First-principles data

At the MACE-MPA-0 (machine-learned potential) level, ZnAg in No. 141 shows an atomic volume of 16.2 Å³ per atom. Experimentally, ZnAg (Pm-3m) has a volume of 15.72 Å³/atom (diffraction).
According to MACE-MPA-0+D3(BJ) (machine-learned potential), Mg2SnGeO6 in No. 12 (remark: doubtful: the cell and its end members may not have kept one structure) has a ΔE_mix vs. Cmcm MgGeO3 and Cmcm MgSnO3 of 7.775 meV atom⁻¹.
According to r2SCAN, Sr3CuAg2As3 in R32 (-3% biaxial strain in the (10-10) plane) has a DOS within ~0.2 eV of E_F of 0.121 states/eV per atom, an E_strained − E_unstrained of 17.04 meV atom⁻¹ and a half-trace of the in-plane stress tensor (compression negative) of -3.952 GPa.
At the HSE06 level, SrAg4Sb2 in No. 166 (+3% uniaxial strain along [11-20], other dimensions held) shows a DOS within ~0.2 eV of E_F of 0.074 states/eV per atom, an E_strained − E_unstrained of 6.838 meV atom⁻¹ and a longitudinal stress in uniaxial tension (+) or compression (−) of 2.902 GPa.
According to r2SCAN, NaLi2Se9 in No. 44 has a formation energy of -0.45 eV/atom.
According to r2SCAN, In5AlAs3Bi3 in No. 156 has a formation energy of -0.19 eV/atom.
At the SevenNet-0 (machine-learned potential) level, TiNb2RuN4 in No. 164 shows a lowest q = 0 optical phonon frequency ν_opt (minus sign if imaginary) of 84.83 1/cm.
At the PBEsol level, AgIn4AlSe8 in No. 111 (remark: without LO-TO splitting) shows a highest optical phonon frequency at Γ of 355 1/cm.
According to LDA (VWN), GeSeS in P2/m (on the lattice of SiSeS) has a DOS within ~0.2 eV of E_F of 0.203 states/eV per atom.
At the PET-MAD-S 1.6 (machine-learned potential) level, B2 RuAl in No. 221 shows an atomic volume of 13.2 Å³ per atom. In experiments on it, the volume is 13.39 Å³/atom (diffraction).
At the r2SCAN level, LaAuAl3 in No. 107 shows an atomic volume of 20.8 Å³ per atom.
According to PET-OMat-S (machine-learned potential), Hf2Ge in No. 140 (-3% biaxial strain in the (001) plane) (remark: without LO-TO splitting) has a highest optical phonon frequency at Γ of 249 1/cm.
According to r²SCAN+D3(BJ)-ATM, Ir2SbAsSe2 in P21 has a relative permittivity ε_r (electronic contribution, averaged over directions) of 15.78 and a directionally averaged long-wavelength refractive index of 3.972.
According to B3LYP, Li2SOH2 in No. 31 (remark: without LO-TO splitting) has a highest optical phonon frequency at Γ of 3754 1/cm.
According to HSE06+D3(BJ), HfSnTe4 in No. 2 has a DOS within ~0.4 eV of E_F of 0.321 states/eV per atom.
At the r2SCAN level, Mg3ZnTe4 in No. 215 (+3% biaxial strain in the (111) plane) shows a lowest q = 0 optical phonon frequency ν_opt (minus sign if imaginary) of 61.10 1/cm, a relative permittivity ε_r (electronic contribution, averaged over directions) of 5.590, a directionally averaged long-wavelength refractive index of 2.364 and a birefringence Δn (n_e − n_o) of -0.023.